Simulation summary

When Bi2O6PbSn (space group R3) is calculated with GGA-PBE, the volume is 17 A^3/atom.
When A15 GeTa3 (space group Pm-3n) is calculated with GGA-PBE, the volume is 17 A^3/atom.
When Co2Cs2O7Zn4 (space group P4_2/mnm) is calculated with r²SCAN, the net magnetization is 0.0 Bohr magnetons per atom.
When TaRuRhCo (space group Pmmm) (at 7.5 GPa) is calculated with vdW-DF-cx, the N(E) within ~0.2 eV of E_F is 0.890 states/eV per atom and the average electron speed at the Fermi level is 3.945 10⁵ m/s.
When Cu2GaAlO4 (space group P-3m1) (+2% biaxial strain in the (0001) plane) is calculated with SevenNet-l3i5 (machine-learned potential), the E_strain is 7.105 meV per atom and the average of the two in-plane principal stresses (tension taken as positive) is 5.115 GPa.
When LaMn4Al8 (space group I4/mmm) (-1.5% biaxial strain in the (001) plane) is calculated with GGA-PBEsol, the volume is 15 A^3/atom.
We ran GW (G0W0 from PBE) on BN (space group P63/mmc) (started as NiAs type) and found that its calculated direct band gap is 5.949 eV. Experimentally, BN (hexagonal layered, P63/mmc) has a smallest direct gap of 6.36 eV (film, 300 K, photocurrent excitation spectroscopy).
When TaNbRu2 (space group P4/mmm) (-3.6% biaxial strain in the (001) plane) is calculated with GGA-PBE, the cell length a is 2.954 Å, the cell parameter along the c axis is 7.146 Å, the calculated density is 12.67 g/cm3, the average nearest-neighbor distance ⟨d_NN⟩ is 2.712 Å, the minimum distance from Nb to its nearest neighbors is 2.826 Å and the longest Nb–X distance (X = first-shell neighbor) is 2.954 Å.